DFT results

r2SCAN+D3(BJ) predicts that CO2 [Pbcn] (-2.25% biaxial strain in the (100) plane, other dimensions held) (remark: without LO-TO splitting) has a highest optical phonon frequency at Γ of 2409 cm^-1. As measured, CO2 (alpha-CO2 (cubic), Pa-3) has a highest zone-centre phonon of 2344 cm⁻¹ (film, 65 K, infrared transmission spectroscopy).